Computed values

[Stillinger-Weber (force field)] CdZnSSe in P3m1, no. 156, (11-20) slab, t_film = 8.2 Å: surface formation energy = 0.86 J/m^2
[PBEsol] B6P5As in Cm, no. 8: Voigt–Reuss–Hill shear modulus = 156.7 GPa, VRH-averaged elastic modulus E = 356.7 GPa, Poisson's ratio (Voigt–Reuss–Hill average) = 0.138, empirical-model Hv = 23.66 GPa
[PET-OMat-S (machine-learned potential)] MnP-type nickel monosilicide in Pnma, no. 62, (100) slab, t_film = 10.2 Å: surface formation energy = 1.97 J/m^2
[PBEsol] In2Al3As5 in I-4m2, no. 119: unit-cell parameter a = 4.129 Å, unit cell dimension c = 29.15 Å, mass density = 4.577 g/cc, mean NN distance = 2.500 Å, shortest interatomic distance d_min = 2.470 Å
[rev-vdW-DF2] Mo2SeTe3 in P3m1, no. 156, neutral Se vacancy (VSe), 24-site supercell, all Δμ = 0 relative to the elemental phases: formation energy E_f = 3.43 eV
[LDA] CdHgSSe in R3m, no. 160, (11-20) slab, t_film = 8.4 Å: surface formation energy = 0.37 J/m^2
[PBE] hcp silver in P6_3/mmc, no. 194, (11-20) slab, t_film = 7.2 Å: work function φ = 4.27 eV [measured: Ag (Fm-3m): work function = 4.64 eV]
[LDA] AlGaAs2 in P3m1, (11-20) surface, 16.0 Å film (remark: doubtful: it includes the strain energy of another functional's geometry): surface formation energy = 0.78 J/m^2
[r2SCAN] cobalt chromite in I4_1/amd, no. 141, In substituting for Co (InCo), substituted fraction x = 1/4: substitution energy E_sub = 0.79 eV
[PBE] Pb4S3Se in R-3m, (10-10) surface, 3.7 Å film: CBM depth below vacuum = 3.56 eV
[PBEsol] Ti2NbAl3 in P-3m1, no. 164, (10-10) slab, t_film = 3.9 Å: surface formation energy = 2.07 J/m^2
[r2SCAN] Zr2CN in P4/mmm: bulk modulus B0 = 248 GPa
[LDA] InGaAl2P4 in Pm (remark: doubtful: it includes the strain energy of another functional's geometry): heat of formation = -0.43 eV per atom
[PBEsol] CrMoCN in P-6m2, no. 187: minimum optical phonon frequency ω_min at the Γ point (imaginary modes negative) = 141.3 1/cm
[LAK] zinc-blende GaSb in F-43m, (110) surface, 6.5 Å film: ionisation energy = 4.63 eV [measured: ionisation energy = 4.91 eV ((110) face)]
[PBEsol] IrRu3 in Imm2, no. 44: mass density = 15.24 g/cc, mean NN distance = 2.642 Å, unit-cell parameter a = 2.701 Å, unit-cell parameter b = 8.547 Å, unit cell dimension c = 4.677 Å, average distance from Ru to its 12 nearest neighbors = 2.673 Å